Simulation summary

With DFT (PBEsol), we obtain for ordered AlAs0.5P0.5 (R3m) an E_f of -0.50 eV per atom.

With SevenNet-0 (machine-learned potential), we obtain for Na3BS3 (C2/c) a V/N of 21.2 Å3/atom. When it is measured, the volume is 20.90 Å³/atom (diffraction).

With PET-MAD-S 1.6 (machine-learned potential), we obtain for NaBr2F (P4/mmm) a V/N of 23.8 Å3/atom.

Calculations on TiN with PET-MAD-S 1.6 (machine-learned potential) yield a V/N of 9.5 Å3/atom. In the lab, it shows a volume of 9.51 Å³/atom (diffraction).

Calculations on D023 HfAl3 (I4/mmm) with optB86b-vdW yield an E_f of -0.41 eV per atom. In the lab, it shows a formation enthalpy of -148 kJ/mol (give or take 0.021, at 300 K, by direct drop calorimetry).

With GW (G0W0 from PBE), we obtain for ordered Sn0.25Si0.75C (P-43m) (-0.5% biaxial strain in the (111) plane) a calculated minimum direct band gap of 2.459 eV.

Calculations on PbCaZr2O6 (P4/mmm) with rev-vdW-DF2 (remark: doubtful: it includes the strain energy of another functional's geometry) yield an E_f of -3.01 eV per atom.

Calculations on a 2D sheet of Fe2SbPSe6 (+1.5% biaxial strain in its plane) with DFT (PBEsol) yield a total magnetic moment per atom of 0.18 μ_B/atom.

Calculations on SrTiO3 (P6_3/mmc) with DFT (PBEsol) yield a crystal density of 5.005 g/cc, a mean nearest-neighbour (NN) spacing of 2.074 Å, a lattice parameter a of 5.550 Å, a c lattice constant of 13.69 Å and an average of the 12 shortest interatomic distances from the Sr site of 2.800 Å. Measurements on SrTiO3 (Pm-3m) find a density of 5.13 g/cm³ (specific gravity).

With r²SCAN+rVV10, we obtain for CoAg2Al (R-3m) (remark: doubtful: it includes the strain energy of another functional's geometry) an E_f of 0.23 eV per atom.

With HSE06@PBE, we obtain for Rb2PbO3 (Cmc2_1) a calculated band gap of 2.61 eV.

With DFT (PBE), we obtain for SnSiGe2 (P3m1) (P3m1 order with 33% unlike pairs) an E_f of 0.09 eV per atom.

Calculations on CuAu-type In0.5Ga0.5P with PET-MAD-S 1.6+D3(BJ) (machine-learned potential) yield a V/N of 22.5 Å3/atom.

With PBE+U, we obtain for CuPtCrF6 (P-31c) a maximum atom-resolved spin moment of 3.010 Bohr magnetons.

Calculations on YScO3 (P63/mmc) (-0.8% uniaxial strain along [1-100]) with GLLB-SC yield a calculated minimum direct band gap of 6.306 eV.

Calculations on K2OsI5Br (I4mm) with RPBE yield a V/N of 43.3 Å3/atom.

Calculations on ordered CdS0.5Se0.5 (R-3m) with MACE-MPA-0 (machine-learned potential) yield a lowest zone-center optical phonon frequency (negative if imaginary) of 37.43 cm-1.

With DFT-LDA, we obtain for Ba2SnTiO6 (Fm-3m) (remark: doubtful: it includes the strain energy of another functional's geometry) a relative total energy (P4/mmm phase taken as zero) of -9.18 meV/atom.

Calculations on PdCd3 (Pm-3m) with PET-OMat-S (machine-learned potential) yield a V/N of 19.3 Å3/atom.

With DFT (PBEsol), we obtain for MnFeCo2Ni4 (Pmm2) (+2.25% biaxial strain in the (001) plane) a total magnetic moment per atom of 1.35 μ_B/atom.

With DFT (r2SCAN), we obtain for ordered Al0.25In0.25Ga0.5Sb (P-4m2) (-1% biaxial strain in the (100) plane) a calculated band gap of 0.24 eV.

With DFT (PBE), we obtain for ordered PbS0.2Te0.8 (I4/mmm) (-1.5% biaxial strain in the (001) plane) a strain along the (001) plane normal of 0.241 %.

With GW (G0W0 from PBEsol), we obtain for ordered Mg0.75Cd0.25O (Pm-3m) a calculated minimum direct band gap of 4.934 eV.

With DFT-LDA, we obtain for ordered SnCdSe1.5Te0.5 (P4/mmm) a V/N of 24.9 Å3/atom.

Calculations on CoBi2Te4 (R-3m) with DFT-LDA yield a total magnetic moment per atom of 0.00 μ_B/atom.

Calculations on Ca3RuMnO7 (I4mm) with PBE+U yield a maximum atom-resolved spin moment of 3.320 Bohr magnetons.

Calculations on CdCuCl4 (I-4) with DFT (PBEsol) yield a crystal density of 3.255 g/cc, a mean nearest-neighbour (NN) spacing of 2.282 Å, a lattice parameter a of 6.604 Å, a c lattice constant of 7.433 Å and an average of the 4 shortest interatomic distances from the Cu site of 2.242 Å.

Calculations on stage-1 LiC6 (-3% biaxial strain in the (0001) plane) with GFN1-xTB (tight binding) yield a V/N of 8.1 Å3/atom.

With DFT-LDA, we obtain for V6GaSn (Pm-3) (no spin) (remark: doubtful: it includes the strain energy of another functional's geometry) an energy difference E − E_FM (reference initialized as FM) of -0.40 meV per V atom.

Calculations on ZrPtSi (F-43m) (-1.5% biaxial strain in the (001) plane, other dimensions held) with DFT-LDA yield a lowest zone-center optical phonon frequency (negative if imaginary) of 230.2 cm-1.

With DFT (PBE), we obtain for Sm2Fe5Co12C (C2/m) an E_f of -0.06 eV per atom.

With DFT (PBEsol), we obtain for a 2D sheet of SnMgO2 a conduction-band effective mass of 0.76 m0.